When ordered PtSn0.5Si0.5 [Pmn21] (ε_biax = -2% in the (001) plane) is calculated with r2SCAN, the cell volume per atom is 17 Å^3/atom.
When CuPt-ordered In0.5Ga0.5P is calculated with PBEsol, the cell volume per atom is 23 Å^3/atom.
We ran rev-vdW-DF2 on super-tetragonal BiFeO3 (ε_biax = +1.5% in the (001) plane) and found that its unit cell dimension a is 3.770 Å, its unit cell dimension c is 4.652 Å, its calculated density is 7.854 g cm⁻³, its mean NN distance is 2.000 Å, its minimum first-shell distance around O is 1.848 Å and its maximum distance from O to its first-shell neighbors is 1.983 Å. When unstrained BiFeO3 (R3c) is measured, the density is 8.4 g/cm³.
When Al2Pb [I4/mmm] is calculated with PET-OMAD-S (machine-learned potential) (remark: doubtful: it relaxed to a cell whose proportions differ from the given one's by over 8%), the cell volume per atom is 22 Å^3/atom.
When Al3PAsSb [P3m1] is calculated with LDA, the min. optical phonon freq. at Γ (imag. as negative) is 55.62 cm⁻¹.
We ran PBEsol on ordered Ge0.25Si0.75 [P21/m] (P = 1.5 GPa) and found that its calculated minimum direct band gap is 0.177 eV.
When ScVH2 [Pmmm] is calculated with PBEsol, the formation enthalpy is -0.3 eV atom⁻¹.
We ran PBE on Zn5Sn [R32] (at 10 GPa) and found that its density of electronic states g(E) within roughly 0.2 eV on either side of the Fermi level is 0.307 states/eV per atom.
When ordered Si0.375Ge0.625 [P-43m] is calculated with PBEsol, the VRH Poisson's ratio is 0.219, the Vickers hardness predicted by an empirical model is 8.196 GPa, the polycrystalline longitudinal sound velocity is 5.952 km/s, the transverse wave speed c_T in a polycrystalline solid is 3.570 km/s and the Debye temperature (elastic) is 420.9 K.
We ran GW (G₀W₀@LDA) on rock-salt LiCl (-2% uniaxial strain parallel to [111]) and found that its calculated minimum direct band gap is 8.927 eV. As measured, unstrained LiCl (NaCl structure, Fm-3m) has a band gap of 9.4 eV.
When Ga4HfO8 [C2/m] (using the Ga4GeO8 cell parameters) is calculated with PBE0@PBE, the calculated minimum direct band gap is 5.939 eV.
When Mg3Au [P63/mmc] (-0.8% biaxial strain in the (0001) plane) is calculated with optB88-vdW, the density of electronic states g(E) within roughly 0.2 eV on either side of the Fermi level is 0.264 states/eV per atom, the elastic strain energy is 1.256 meV atom⁻¹ and the average of the two in-plane principal stresses (tension taken as positive) is -1.214 GPa.
We ran PBEsol on Cd5MgS5Se [P31m] (remark: doubtful) and found that its total (electronic + ionic) dielectric constant is 9.
When Cd2Zn3S3Se2 [R3m] (-1.6% biaxial strain in the (0001) plane) is calculated with LDA, the strain perpendicular to the (0001) plane is 1.213 %.
We ran PBE on AuAgCd2 [Fm-3m] and found that its density of electronic states g(E) within roughly 0.2 eV on either side of the Fermi level is 0.257 states/eV per atom, its ⟨v_F⟩ is 14.35 10⁵ m/s, its free-carrier plasma energy averaged over all directions is 8.486 eV and its bulk resistivity × MFP, directional mean is 9.819 10⁻¹⁶ Ω m².
We ran MS2 on WS [P-6m2] (using the NbS cell parameters) and found that its density of electronic states g(E) within roughly 0.2 eV on either side of the Fermi level is 0.884 states/eV per atom and its ⟨v_F⟩ is 5.326 10⁵ m/s.
We ran PET-MAD-S 1.6 (machine-learned potential) on zinc-blende TiC [F-43m] and found that its bulk modulus B is 162 GPa. In the lab, TiC (rock-salt, Fm-3m) shows a bulk modulus of 242 GPa.
We ran LDA on orthorhombic MgGeN2 and found that its cell volume per atom is 12 Å^3/atom.
We ran PET-OMat-S (machine-learned potential) on In3AlGa2Sb6 [P31m] and found that its formation enthalpy is -0.1 eV atom⁻¹.
When InGa5As6 [P3m1] is calculated with MACE-MPA-0+D3(BJ) (machine-learned potential), the bulk modulus B is 69 GPa.
When Fe2Co3MnNi2 [Pmmm] is calculated with PBEsol (remark: doubtful), the density of electronic states g(E) within roughly 0.2 eV on either side of the Fermi level is 0.915 states/eV per atom and the spin polarization P close to the Fermi level is -24.44 %.
We ran rSCAN on cubic SrZrO3 [Pm-3m] (at 4.5 GPa) and found that its calculated minimum direct band gap is 4.209 eV.
We ran HSE06@PBE on Ge3Si3N8 [R3] (-3.6% uniaxial strain along [0001], other dimensions held) and found that its calculated band gap is 4.8 eV.
We ran PET-OMat-S (machine-learned potential) on InGaAlAs3 [P3m1] and found that its bulk modulus B is 57 GPa.
We ran MS2 on NbN [Fm-3m] and found that its cell volume per atom is 11 Å^3/atom. In the lab, NbN (Fm-3m) shows a volume of 10.52 Å³/atom (diffraction).
We ran PBEsol on SnGeC6 [P-42m] (at 6 GPa) and found that its calculated minimum direct band gap is 0.847 eV.
When CuInTe2 [I-42d] is calculated with PBE, the cell volume per atom is 31 Å^3/atom. In the lab, it shows a volume of 29.33 Å³/atom (diffraction).
We ran HSE06 on AlSb and found that its calculated band gap is 1.8 eV. When it is measured, the band gap is 1.6 eV (zincblende, 0 K).
When MgTiS3 [P1] is calculated with LDA (remark: doubtful: it includes the strain energy of another functional's geometry), the formation enthalpy is -1.4 eV atom⁻¹.
We ran PET-OMat-S (machine-learned potential) on ordered Al0.5Ga0.5P0.5As0.5 [Cm] and found that its formation enthalpy is -0.5 eV atom⁻¹.
We ran PBE+D3 on BiLuO3 [P3m1] and found that its hole effective mass (harmonic mean over directions) is 0.460 m0, its G_H is 25.69 GPa, its polycrystalline Young's modulus (Hill) is 72.28 GPa, its elastic modulus C11 is 185.3 GPa and its elastic modulus C12 is 132.2 GPa.
When Mg5Zn2O7 [C2/m] (ε_biax = +3% in the (100) plane) is calculated with MACE-MPA-0+D3(BJ) (machine-learned potential), the elastic strain energy is 17.09 meV atom⁻¹ and the average of the two in-plane principal stresses (tension taken as positive) is 9.120 GPa.